We ran PBE on MgCo6Sn6 (P6/mmm) and found that its calculated VBM–CBM gap is 0.00 eV.
We ran revTPSS on SrTiN2 (strontium titanium nitride) (P4/nmm, tetragonal) and found that its calculated min. direct gap is 0.839 eV. Measurements on SrTiN2 (P4/nmm) find a band gap of 1.63 eV (polycrystal, optical absorption edge).
When ordered CuAl0.5Ga0.5O2 (Imm2, orthorhombic) (+1% (001) biaxial strain) is calculated with PBEsol, the V/N is 10.6 Å³ per atom.
We ran LDA on MgGe2TiTe5 (P3m1) (+1.5% shear strain between [1-100] and [0001]) and found that its density of states within about 0.2 eV of the Fermi energy is 0.387 states/eV per atom, its maximum atom-resolved spin moment is 0.000 μ_B, its elastic strain energy is 0.206 meV/atom and its shear stress component is 0.154 GPa.
We ran PBEsol on PbSnMoO6 (lead tin molybdenum oxide) (P312, trigonal) (remark: without LO-TO splitting) and found that its highest phonon wavenumber at q = 0 (without LO–TO splitting) is 718 cm⁻¹.
We ran PBEsol on TiCoSi (titanium cobalt silicide) (P-62m, hexagonal) (+2% [1-100] uniaxial strain, lateral dimensions fixed) and found that its mean NN distance is 2.401 Å, its distance from silicon to the closest atom in its first coordination shell is 2.315 Å and its distance from Si to its farthest first-shell neighbor is 2.610 Å.
When Sr2HfSnO6 (I4/m) is calculated with PBE0, the calculated VBM–CBM gap is 6.69 eV.
We ran LDA on ordered ZnS0.5Se0.5 (P-4m2, tetragonal) and found that its V/N is 20.2 Å³ per atom.